compound, space group, system, functional, result, lab value
Na6Cs3SbAs2O12, I222, +3% shear deformation between [010] and [001], hybrid DFT (HSE06), computed minimum direct band gap 4.631 eV, -
delafossite ScCuO2, R-3m, -, SevenNet-l3i5 (machine-learned potential), volume 13.0 Å³ per atom, volume 12.75 Å³/atom (diffraction)
alpha-Bi2SeO5, -, -, r2SCAN+D3(BJ), directionally averaged hole effective mass (harmonic mean) 2.021 m_0, -
Y4CuZn, P4/mmm, -, MACE-MPA-0 (machine-learned potential), "C44 32.19 GPa; Poisson's ratio (Hill) 0.281; speed of sound (longitudinal, polycrystalline) 4.083 km/s; polycrystalline transverse sound velocity 2.253 km/s; Debye temperature from elastic constants 252.6 K", -